DFT results

At the DFT-PBE level, a nanosheet of WMoS₄ (biaxially strained in plane by +1%) shows a theoretical energy band gap of 1.51 eV. At the DFT (LDA) level, MgZnSe₂ (P3m1, #156) shows a density ρ of 4.369 g cm⁻³, an average nearest-neighbour interatomic distance of 2.454 angstrom, a length of lattice vector a of 4.040 angstrom, a cell length c of 26.64 angstrom and an avg. NN distance at the Se site (4 neighbors) of 2.482 angstrom. According to DFT (LDA), RhCoAl₂ (P4/mmm, #123) has a total magnetic moment per atom of 0.00 μB per atom. According to GW (G0W0@PBE), Cs₂CdSeSO₆ (R3m, #160) has a theoretical energy band gap of 5.39 eV. According to DFT (r2SCAN), VNb2CN2 (P3m1) has a density ρ of 7.481 g cm⁻³, an average nearest-neighbour interatomic distance of 2.145 angstrom, a length of lattice vector a of 3.054 angstrom, a cell length c of 7.608 angstrom and an avg. NN distance at the V site (6 neighbors) of 2.118 angstrom. At the DFT-PBEsol level, Co₂PF (R3̄m, #166) (external pressure of 2 GPa) shows a change in cell volume of -1.130 %. According to SevenNet-l3i5+D3(BJ) (machine-learned potential), W₄SeS₇ (R3m, #160) ((0001) plane strained biaxially by -0.5%) has an average volume per atom of 17.5 A^3/atom. According to DFT (r2SCAN), TiCo2Hg (Fm-3m) (remark: without LO-TO splitting) has a top zone-centre optical mode of 234 1/cm. At the DFT-PBE level, η-AuSn₄ (Ccce, #68) shows a near-Fermi-level density of states (DOS, window half-width ≈ 0.2 eV) of 0.440 states/eV per atom. At the TPSS level, Al₂TeSe (R3m, #160) (remark: doubtful: it includes the strain energy of another functional's geometry) shows a formation energy per atom of -0.51 eV atom⁻¹. At the DFT (LDA) level, defect chalcopyrite CdIn₂Te₄ shows an average volume per atom of 33.4 A^3/atom. When it is measured, the volume is 34.10 Å³/atom (diffraction). At the DFT (r2SCAN) level, Sr₂AlTaO₆ (P4/mmm, #123) ((001) plane strained biaxially by +1%) shows a theoretical energy band gap of 1.42 eV.